{"compound": "Zn2Hg2SSe3", "space_group": "P3m1", "method": "ωB97X", "calculated smallest direct gap [eV]": 5.098}
{"compound": "Ge2SiN4", "space_group": "I-42d", "method": "GW (G0W0@r2SCAN)", "calculated smallest direct gap [eV]": 4.677, "median optical transition energy [eV]": 10.98}
{"compound": "15R-SiC", "space_group": "R3m", "method": "mBJ", "calculated smallest direct gap [eV]": 4.252, "measured": "SiC (3C, F-43m): smallest direct gap 6.0 eV (298 K)"}
{"compound": "Ag2ZnSiSe2Te2", "space_group": "C2", "system": "-2% [100] uniaxial strain", "method": "MS0", "calculated smallest direct gap [eV]": 0.658}
{"compound": "Mg2Cd5STe6", "space_group": "Cm", "system": "-1% [010] uniaxial strain", "method": "HSE06", "calculated smallest direct gap [eV]": 1.742}
{"compound": "SrCaO2", "space_group": "R-3m", "system": "+1% equibiaxial strain in (0001)", "method": "LDA", "calculated smallest direct gap [eV]": 3.515}
{"compound": "nevskite (BiSe)", "space_group": "P-3m1", "system": "-0.75% [1-100] uniaxial strain", "method": "CAM-B3LYP", "calculated smallest direct gap [eV]": 0.167}
{"compound": "Ga8AsP3Sb4", "space_group": "C2", "system": "on the lattice of Al8AsP3Sb4", "method": "HSE06", "calculated smallest direct gap [eV]": 1.314}
{"compound": "In4Al2Sb3As3", "space_group": "P-4m2", "method": "r2SCANh", "calculated smallest direct gap [eV]": 0.680}
{"compound": "HgZn6S7", "space_group": "R3m", "method": "HSE06", "calculated smallest direct gap [eV]": 2.030}
{"compound": "Mg2InSbO6", "space_group": "R3", "system": "-1% [0001] uniaxial strain", "method": "TASK", "calculated smallest direct gap [eV]": 4.224}
{"compound": "Zn3Al2Se6", "space_group": "R3", "method": "evGW@r2SCAN", "calculated smallest direct gap [eV]": 3.541}
{"compound": "BaCu2O2", "space_group": "I41/amd", "system": "+1.5% equibiaxial strain in (110)", "method": "HSEsol", "calculated smallest direct gap [eV]": 2.740}
{"compound": "Sb2S3", "system": "sheet, -0.8% uniaxial strain along a shortest lattice vector", "method": "r2SCAN", "calculated smallest direct gap [eV]": 1.824}
{"compound": "YInPb2O7", "space_group": "Imma", "method": "HSEsol", "calculated smallest direct gap [eV]": 1.393}
{"compound": "LaYScAlO6", "space_group": "R3", "method": "LDA (VWN)", "calculated smallest direct gap [eV]": 4.269}
{"compound": "NaCaLuH6", "space_group": "P-6", "system": "-0.8% equibiaxial strain in (11-20)", "method": "MN15", "calculated smallest direct gap [eV]": 6.549}
{"compound": "tetradymite (Bi2Te2S)", "method": "M06-SX", "calculated smallest direct gap [eV]": 0.834, "measured": "band gap 0.22 eV (polycrystal, from the Seebeck coefficient against temperature)"}
{"compound": "Cd3Hg2S5", "space_group": "Imm2", "method": "B1WC", "calculated smallest direct gap [eV]": 1.173}
{"compound": "Hf4Se2TeS5", "space_group": "Cm", "method": "GW (G0W0@r2SCAN)", "calculated smallest direct gap [eV]": 1.354}
{"compound": "Rb2Li2ZrTe4", "space_group": "C222", "method": "CAM-B3LYP", "calculated smallest direct gap [eV]": 5.013}
{"compound": "C2H3AuClN", "space_group": "P21/m", "system": "at 0.5 GPa", "method": "HSE06+D3(BJ)", "calculated smallest direct gap [eV]": 4.670}
{"compound": "nitronium nitrate (N2O5)", "system": "under 2 GPa", "method": "HSE06+D3", "calculated smallest direct gap [eV]": 3.281}
{"compound": "α-TeO2", "method": "SCAN", "calculated smallest direct gap [eV]": 3.364, "measured": "smallest direct gap 3.79 eV (alpha-TeO2 (paratellurite), powder, diffuse reflectance spectroscopy)"}